Q: What does PBEsol give for Ti₂W₂Cu [#8]?
A: The unit-cell edge length a is 9.586 Å, the b-axis length is 3.234 Å and the c-axis lattice parameter is 6.784 Å.

Q: What does PBEsol give for a Ge dopant on an Al site (GeAl) in Ga₂AlPSb₂ [#156] (sublattice concentration 1/4)?
A: The unit-cell edge length a is 4.198 Å, the c-axis lattice parameter is 10.26 Å, the average nearest-neighbor distance at the 4-coordinate dopant site is 2.663 Å and the atomic volume change ΔΩ/Ω_0 is 0.625 %.

Q: What does PBE give for Li₂SrHfGe₂ [#189]?
A: The unit-cell edge length a is 6.923 Å and the c-axis lattice parameter is 8.872 Å.

Q: What does PBE give for a B dopant on a C site (BC) (site 1 of 3) in 6H-silicon carbide (4.17% B substitution)?
A: The unit-cell edge length a is 3.100 Å, the c-axis lattice parameter is 15.27 Å, the average nearest-neighbor distance at the 4-coordinate dopant site is 1.957 Å and the atomic volume change ΔΩ/Ω_0 is 0.920 %.

Q: What does PBEsol give for a Sn dopant on an In site (SnIn) in InGaAl₂N₄ [#111] (sublattice concentration 1/4)?
A: The unit-cell edge length a is 4.575 Å, the c-axis lattice parameter is 4.559 Å, the average nearest-neighbor distance at the 4-coordinate dopant site is 2.078 Å and the atomic volume change ΔΩ/Ω_0 is 0.866 %.

Task: estimate the PBEsol result for MgCdGa4O8 [F-43m].
Answer: unit-cell edge length a 8.511 Å

Q: What does PBE give for O substituting for N (site 3 of 4) in Sc4In3N7 [C2/m] (1 in 14)?
A: The unit-cell edge length a is 10.30 Å, the b-axis length is 4.585 Å, the c-axis lattice parameter is 7.292 Å, the average nearest-neighbor distance at the 6-coordinate dopant site is 2.354 Å and the atomic volume change ΔΩ/Ω_0 is 0.132 %.

Task: estimate the PBEsol result for TiSi3C4 [P3m1].
Answer: unit-cell edge length a 3.134 Å, c-axis lattice parameter 10.30 Å, crystallographic density D_x 3.414 g cm⁻³, average nearest-neighbor distance ⟨d_NN⟩ 1.900 Å and shortest interatomic distance 1.863 Å

Q: What does PBE give for TiTaSiGe [#8]?
A: The unit-cell edge length a is 8.940 Å, the b-axis length is 3.561 Å, the c-axis lattice parameter is 4.709 Å, the crystallographic density D_x is 8.522 g cm⁻³, the average nearest-neighbor distance ⟨d_NN⟩ is 2.593 Å and the ∠(a, c) of the conventional cell is 121.1 °.

Q: What does PBE give for zirconium titanate [#26]?
A: The unit-cell edge length a is 3.902 Å, the b-axis length is 9.426 Å and the c-axis lattice parameter is 6.193 Å.

Q: What does PBEsol give for Hf2TiVN4 [Cmmm]?
A: The unit-cell edge length a is 6.152 Å, the b-axis length is 8.695 Å and the c-axis lattice parameter is 3.085 Å.

Q: What does PBE give for a B dopant on a C site (BC) (site 1 of 3) in Hf₃Nb₃C₅ [#8] (6.67% B substitution)?
A: The unit-cell edge length a is 5.610 Å, the b-axis length is 9.685 Å, the c-axis lattice parameter is 5.603 Å, the average nearest-neighbor distance at the 6-coordinate dopant site is 2.295 Å and the atomic volume change ΔΩ/Ω_0 is 0.544 %.

Task: estimate the PBEsol result for Mg4InSb [R-3m].
Answer: unit-cell edge length a 4.770 Å and c-axis lattice parameter 23.62 Å

Measurements on unstrained Cu2HgGeS4 (I-42m) find a = 5.48, c = 10.532 Å (powder X-ray diffraction).
Q: What does PBEsol give for stannite-type Cu₂HgGeS₄ (at a (001) biaxial strain of +1.5%)?
A: The unit-cell edge length a is 5.539 Å and the c-axis lattice parameter is 10.24 Å.

Task: estimate the LDA result for HfZr₃O₈ [#25].
Answer: unit-cell edge length a 3.553 Å, b-axis length 7.106 Å and c-axis lattice parameter 5.105 Å

Q: What does PBE give for a Ge dopant on a P site (GeP) in Al₄PAs₂Sb [#156] (sublattice concentration 1/4)?
A: The unit-cell edge length a is 4.083 Å, the c-axis lattice parameter is 13.61 Å, the average nearest-neighbor distance at the 4-coordinate dopant site is 2.461 Å and the atomic volume change ΔΩ/Ω_0 is 0.709 %.

Task: estimate the r2SCAN+D3(BJ) result for a Fe dopant on a W site (FeW) (site 2 of 3) in W₃MoS₈ [#25] (sublattice concentration 1/6).
Answer: unit-cell edge length a 3.172 Å, b-axis length 12.30 Å, c-axis lattice parameter 5.495 Å, average nearest-neighbor distance at the 6-coordinate dopant site 2.358 Å and atomic volume change ΔΩ/Ω_0 -0.376 %

As measured, HgIn2Se4 (defect chalcopyrite, I-4) has a density of 6.3 g/cm³.
Task: estimate the r2SCAN result for mercury indium selenide [#5].
Answer: unit-cell edge length a 8.408 Å, b-axis length 11.66 Å, c-axis lattice parameter 5.946 Å, crystallographic density D_x 6.008 g cm⁻³, average nearest-neighbor distance ⟨d_NN⟩ 2.621 Å and mean nearest-neighbour (NN) distance of indium for a coordination number of 4 2.611 Å

Task: estimate the PBE result for a Cd dopant on a Sn site (CdSn) in Ni₂AuSn [#123] (sublattice concentration 1/8).
Answer: unit-cell edge length a 4.121 Å, c-axis lattice parameter 3.515 Å, average nearest-neighbor distance at the 12-coordinate dopant site 2.808 Å and atomic volume change ΔΩ/Ω_0 -0.194 %

Q: What does PBE give for NiMoP₂ [#194]?
A: The unit-cell edge length a is 3.350 Å, the c-axis lattice parameter is 11.17 Å, the crystallographic density D_x is 6.625 g cm⁻³, the average nearest-neighbor distance ⟨d_NN⟩ is 2.348 Å and the shortest interatomic distance is 2.307 Å.

Task: estimate the PBE+D3(BJ) result for Be₃CS [#156] (-1.2% biaxial strain in the (0001) plane, indexed on the ordered cell).
Answer: unit-cell edge length a 3.085 Å and c-axis lattice parameter 5.964 Å

Q: What does PBE give for a S dopant on a Te site (STe) (next to 2 Hf and 1 Te) in a sheet of hafnium pentatelluride (10% S substitution)?
A: The unit-cell edge length a is 3.955 Å, the b-axis length is 13.82 Å, the vertical height h between the lowest and highest atoms is 5.237 Å, the average nearest-neighbor distance at the 3-coordinate dopant site is 2.576 Å and the relative change in area per atom is -1.433 %.

Task: estimate the rVV10 result for a Si dopant on an As site (SiAs) (site 2 of 2) in BiSbAs₂O₈ [#6] (sublattice concentration 1/6).
Answer: unit-cell edge length a 4.852 Å, b-axis length 7.210 Å, c-axis lattice parameter 5.107 Å, average nearest-neighbor distance at the 4-coordinate dopant site 1.650 Å and atomic volume change ΔΩ/Ω_0 -1.921 %

Task: estimate the PBE result for In₃Al₂N₂As₃ [#8].
Answer: unit-cell edge length a 20.30 Å, b-axis length 3.812 Å, c-axis lattice parameter 5.466 Å, crystallographic density D_x 5.299 g cm⁻³, average nearest-neighbor distance ⟨d_NN⟩ 2.207 Å and ∠(a, c) of the conventional cell 105.3 °